First-principles data

Compound & Symmetry & System & Functional & Remark & Work function φ [eV] & measured \\
\hline
CoNiB2 (100) & C2/m, No. 12 & film thickness 3.6 Å & DFT-PBEsol & - & 5.1 & - \\
BaFe2S3 (110) & Cmcm, No. 63 & film thickness 13.5 Å & DFT-r2SCAN & doubtful & 3.5 & - \\
ordered In0.5Ga0.5Bi (11-20) & R-3m, No. 166 & film thickness 6.4 Å & PW91 & - & 4.0 & - \\
Cu (copper) & - & (110) facet, film thickness 6.3 Å & DFT-PBEsol & - & 4.5 & work function = 4.45 eV (fcc, (110) face) \\
InSe (indium monoselenide) & Pnnm, No. 58 & (010) facet, film thickness 5.5 Å & DFT-PBEsol & - & 4.6 & InSe (R3m): work function = 4.5 eV ((001) face, XPS secondary-electron cutoff) \\
AuGa & Pnma & (100) surface, 12.4 Å film & DFT-r2SCAN & - & 4.6 & - \\
L10 NiCu (110) & - & film thickness 10.5 Å & DFT-PBEsol & - & 5.0 & - \\
Na3Bi & Fm-3m & (110) surface, 8.1 Å film & DFT-r2SCAN & - & 3.6 & - \\